Calculated properties

MACE-MPA-0 (machine-learned potential) gives Pt3Se4S4 (R3) (remark: doubtful: the cell is unstable against strain in DFT) a shear modulus (Hill average) of 35.24 GPa, a Young's modulus (Hill average) of 89.35 GPa, a Poisson's ratio (Hill average) of 0.268, a longitudinal speed of sound in a polycrystal of 3.757 km/s, a transverse speed of sound in a polycrystal of 2.116 km/s and an elastic Debye temperature of 259.3 K. r²SCAN+D3(BJ) predicts that SrBi2O4 (C2/m) ((100) biaxial strain, ε = -0.75%) has a longest distance from Bi to its first shell of neighbours of 2.266 Å. DFT-PBEsol predicts that Pb7Sn3 (C2/m) ((001) biaxial strain, ε = +1%) has a longest distance from Pb to its first shell of neighbours of 3.523 Å and a strain normal to the (001) plane of -0.940 %. DFT-PBEsol predicts that Ge3SiO8 (Pmmm) has a bulk modulus of 246 GPa. DFT-r2SCAN gives Sc5Co4Ni (P4/mmm) (ε_[100] = +0.8%, uniaxial) a lowest optical phonon at the zone centre (negative if imaginary) of 65.31 cm⁻¹. DFT-PBEsol gives Ti2Sn3C5 (R3m) (remark: doubtful) a mean electron effective mass of 0.75 m_e. SCAN+rVV10 predicts that Ti2O (Pnnm) has a volume of 12.0 Å³/atom. DFT-PBEsol predicts that AuSn (P21/m) has a volume of 21.5 Å³/atom. Measurements on AuSn (P63/mmc) find a volume of 22.35 Å³/atom (diffraction). HSEsol gives HfZrRu2Sb2 (P-4m2) (ε_[110] = +1.2%, uniaxial) a volume of 20.2 Å³/atom. DFT-PBEsol predicts that TiPdCuGa (F-43m) has a lowest optical phonon at the zone centre (negative if imaginary) of 119.0 cm⁻¹. DFT-PBEsol gives Ca4GeAs (P4/mmm) a formation energy of -0.80 eV/atom. PET-OMat-S (machine-learned potential) predicts that Mg3Zn4Se7 (R3m) has a lowest optical phonon at the zone centre (negative if imaginary) of 26.40 cm⁻¹, a mean lattice thermal conductivity at 300 K of 10.26 W/(m K), a lattice thermal conductivity across the c axis at 300 K of 10.62 W/(m K), a lattice thermal conductivity along the c axis at 300 K of 9.535 W/(m K) and a mean lattice thermal conductivity at 300 K with a single isotope of each element of 10.75 W/(m K). DFT-HSE06 gives Ba2CdO3 (Immm) (on the lattice of Sr2CdO3) a calculated band gap of 3.55 eV. DFT-PBEsol predicts that In2AlN2P (P3m1) has a lowest optical phonon at the zone centre (negative if imaginary) of 32.55 cm⁻¹. HISS predicts that CdHg3SSe3 (Pm) has a calculated band gap of 0.70 eV. DFT-PBEsol predicts that Sr4SbTe2Cl (I4/mmm) has an elastic Debye temperature of 211.8 K. DFT-PBEsol gives SrAl2Ge2O8 (P-3) (remark: doubtful) a hole mass (harmonic mean over directions) of 5.682 m_e. HSEsol gives divanadium hydride (C2/m) a density of states within about 0.2 eV of the Fermi level of 0.452 states/eV per atom and a mean Fermi velocity of 5.106 10⁵ m/s. DFT-HSE06 gives AgTlGeF6 (P312) a formation energy of -2.18 eV/atom. rSCAN gives Na3LiSe2 (P-4m2) a calculated band gap of 2.79 eV. DFT-PBEsol gives LiGaSn (Fmmm) a phonon-limited resistivity at 300 K of 30.3 μΩ cm. DFT-HSE06 predicts that Hg3ZnSe4 (I-42m) has a calculated smallest direct gap of 0.360 eV and a hole mass (harmonic mean over directions) of 0.085 m_e. MACE-MPA-0 (machine-learned potential) predicts that Ag2AuCu (P4/mmm) has a formation energy of 0.03 eV/atom. AFQMC predicts that Mg2ZnP2 (P3m1) has a cohesive energy of 2.951 eV/atom.